Formula  lab value  Functional  Volume [Å^3/atom]
Heusler LuPd2Sn  volume = 18.34 Å³/atom (diffraction)  HSE06  18.7